{"compound": "Cs2TaBr6", "space_group": "Fm-3m, #225", "system": "(110) surface plane, 7.5 Å thick layer", "method": "r2SCAN+SOC", "work function Φ [eV]": 3.81}
{"compound": "wolframite-type magnesium molybdate", "system": "iridium incorporated on the magnesium sublattice, 1/4 substitution", "method": "DFT-LDA", "calculated widest DOS gap near the Fermi level E_F [eV]": 0.915, "calculated gap between the highest occupied and lowest unoccupied levels [eV]": 0.000, "expt.": "MgMoO4 (C2/m): optical gap 4.97 eV (the energy at which the edge's Urbach tails converge, from 100 to 500 K, by optical absorption, on a single crystal)"}